Compound, Space group, Case, Theory, Remark, Theoretical band-gap energy [eV], measured
Cd₄PbSe₅, R3m, -, HSE06, -, 1.6, -
alpha-Pt₂Si, -, -, TPSS, -, 0.0, -
MgB₄, Pnma, ε_biax = +1.2% in the (001) plane, r2SCANh, -, 0.7, -
CoVSi, R3̄m, -, HISS+SOC, -, 0.8, -
FePt2, I41/amd, spins ferromagnetic, r2SCAN, -, 0.0, -
Fe₆BSi₂, P6̄2m, ε_biax = +1.5% in the (0001) plane, HSE06, -, 0.0, -
Be₂Mg₂CsAs₃, Pmmm, -, PBEsol, -, 0.6, -
C₆H₈O₄, P1, under 1 GPa, HSE06+D3, -, 4.7, -
ordered Ba₀.₂₅Ca₀.₇₅S, Cmmm, lattice parameters set to SrCa₃S₄ values, HSE06, -, 3.1, -
Al₄In₂PSb₅, Cm, -, PBEsol, -, 0.3, -
C₅H₅Cl₃Zr, P2₁/m, under 1.5 GPa, HSE06+D3, -, 4.5, -
CuV₅, P4/mmm, -, HSE06, -, 0.0, -
TiCo₄Rh₃, Pmm2, -, PBEsol, -, 0.0, -
Mo₅SSe₄Te₅, P3m1, -, N12, -, 0.0, -
V₂TaHfGe₂, P4mm, -, HSE06, -, 0.0, -
Ba2CoPO6, Fm-3m, no spin, HSE12s, doubtful, 1.3, -
MoZr₂Mg, P4/mmm, -, AM05, -, 0.0, -
Pt₂TiS₅Se, P3m1, ε_biax = +1% in the (0001) plane, HSE06+D3(BJ), -, 0.7, -
BiLi₂TlCl₆, R3̄, under 2 GPa, SCAN0, -, 4.9, -
TiCoMnSi₂, I4̄m2, -, HSE12s, -, 0.0, -
1T-NbSe₂, P3̄m1, +1.2% [112̄0] uniaxial strain, mBEEF, -, 0.0, "unstrained NbSe2 (2H, P63/mmc): band gap = 0 eV (a metal, no gap)"
Fe₃Ta₂Hf, P4/mmm, lattice parameters set to NbTa₂Fe₃ values, HSE06, -, 0.0, -
LiSe, Cmce, -, r2SCAN, -, 1.4, -
W₂HfN₃, P2₁/m, -, HSEsol, -, 0.0, -
C₅H₄N₂Se₂, P2₁/m, -, r2SCAN+D3(BJ), -, 0.0, -
PdCs₂F₃Cl, Amm2, -, HSE06, -, 3.9, -
BiAs₂Te₃, P3̄m1, under +3.6% shear between [11̄00] and [0001], sX-LDA, -, 0.0, -
GeO2, P63/mmc, -, r2SCAN, -, 3.6, "GeO2 (rutile, P42/mnm): band gap = 4.68 eV (10 K, optical absorption)"
Cd₃MgS₂Se₂, R3̄m, -, r2SCAN, -, 0.5, -
CuPdV₃, I4mm, ε_biax = -1.5% in the (001) plane, MS1, -, 0.0, -
Cd₂Cu₂Cs₂Se₃S, Cm, +0.75% [100] uniaxial strain, HSE06, -, 2.8, -
ReCaF₆, R3̄, -2.4% [0001] uniaxial strain, LDA, doubtful: the cell may not be fully relaxed, 1.2, -